Computed values

| crystal | space group | case | measured | method | remark | result |
|---|---|---|---|---|---|---|
| SnSi2 | P3m1 | on the lattice of GeSi2 | - | rev-vdW-DF2 | - | mean density of states in a window of roughly ±0.4 eV centred on E_F 0.088 states/eV per atom |
| Co5Ni3SiGe3 | P3m1 | at 12 GPa | - | DFT-PBEsol | - | mean density of states in a window of roughly ±0.4 eV centred on E_F 0.788 states/eV per atom; spin polarization near the Fermi level -6.24 %; largest local magnetic moment (spin contribution) 0.284 μ_B |
| AlTaTe4 | P-6m2 | - | - | TPSS | - | mean density of states in a window of roughly ±0.4 eV centred on E_F 0.637 states/eV per atom |
| YSc3AlInP6 | Pmm2 | - | - | DFT-PBEsol | - | mean density of states in a window of roughly ±0.4 eV centred on E_F 0.183 states/eV per atom |
| Ti3VO8 | C222 | uniaxial strain ε = -3% along [100] | - | DFT-PBE | doubtful | mean density of states in a window of roughly ±0.4 eV centred on E_F 0.273 states/eV per atom; spin polarization near the Fermi level 91.23 % |
| Sr3Fe2O5Br2 | I4/mmm | - | ordered moment 4.07 μB (for Fe, at 2 K, by neutron diffraction, on a powder) | DFT (LDA) | not the ground state | mean density of states in a window of roughly ±0.4 eV centred on E_F 0.351 states/eV per atom; spin polarization near the Fermi level -24.91 %; largest local magnetic moment (spin contribution) 2.916 μ_B |
| CoGa3 | P42/mnm | - | - | DFT-PBEsol | doubtful: the average over energy may be far from the value at the Fermi level itself, and can even change the other way | mean density of states in a window of roughly ±0.4 eV centred on E_F 0.344 states/eV per atom |
| SrPbRu2O6 | Pmma | ordered Pmma structure with 33% unlike-atom pairs | - | DFT-PBE | - | mean density of states in a window of roughly ±0.4 eV centred on E_F 0.514 states/eV per atom; spin polarization near the Fermi level -32.41 %; largest local magnetic moment (spin contribution) 1.004 μ_B; E − E(Imm2 ordering) 1.533 meV/atom |
| Ti3Mo3C2N4 | P3m1 | - | - | DFT-r2SCAN | - | mean density of states in a window of roughly ±0.4 eV centred on E_F 0.399 states/eV per atom |
| LaB12Pb | P4/mmm | -1% biaxial strain in the (001) plane | - | DFT-PBEsol | - | mean density of states in a window of roughly ±0.4 eV centred on E_F 0.091 states/eV per atom; strain energy 3.189 meV/atom; mean biaxial stress (tension positive) -4.887 GPa |
| TiNb5N6 | R32 | - | - | DFT-r2SCAN | - | mean density of states in a window of roughly ±0.4 eV centred on E_F 0.287 states/eV per atom |
| AuAg9In2 | P4/mmm | +1.2% biaxial strain in the (100) plane | - | DFT-PBEsol | doubtful | mean density of states in a window of roughly ±0.4 eV centred on E_F 0.255 states/eV per atom; strain energy 2.048 meV/atom |